crystal & space group & case & functional & result & observed \\
\hline
titanium aluminum phosphide Ti3AlP4 & Pm & - & r2SCAN+rVV10 & formation energy -1.1 eV/atom & - \\
VO (vanadium(II) oxide) & Pmmn & - & HSE06 & volume 10 Å³/atom & VO (Fm-3m): volume 8.57 Å³/atom (diffraction) \\
vanadium technetium oxide V3Tc2O10 & P42/mnm & - & r2SCAN+U & largest atomic moment 1.49 μB; magnetisation 0.00 T; lead of parallel spins over the best other order -8.6 meV per magnetic atom & - \\
γ-magnesium silver antimonide & - & - & r2SCAN+rVV10 & density 6.19 g/cm³; cohesive energy 2.85 eV/atom; states at Fermi level 0.122 per eV per atom & - \\
magnesium manganese nitride MgMnN2 & I-42d & double counting: following, bands: r2scan, kelvin: 600 & r2SCAN+DMFT at 600 K, paramagnetic & paramagnet's gap by DMFT 0.0 eV; lasting local moment by DMFT 1.66 μB; instantaneous local moment by DMFT 2.44 μB & - \\
potassium lanthanum nickel nitride KLaNiN2 & Pnma & - & r²SCAN & largest atomic moment 1.06 μB; magnetisation 0.00 T; lead of parallel spins over the best other order -39 meV per magnetic atom & - \\
FrAcPo2 & R-3m & - & r2SCAN+rVV10 & volume 49 Å³/atom & - \\
iron iridium oxide Fe3IrO6 & Ia-3 & - & r2SCAN, by a search for non-collinear orders & net moment with spins free to turn 0.00 μB per formula unit & - \\
Sr-Sn compound SrSn2 & R-3m & - & PBEsol & formation energy -0.5 eV/atom & - \\
Cr2ZrSe5 & C2/m & - & r2SCAN+rVV10 & volume 22 Å³/atom & - \\
magnesium manganese germanide MgMn4Ge3 & P63/mmc & - & r²SCAN & magnetic moment 0.9 μB/atom & - \\
Mn3Si6O16 & P-1 & - & r2SCAN+U+rVV10 & bulk modulus 71 GPa & - \\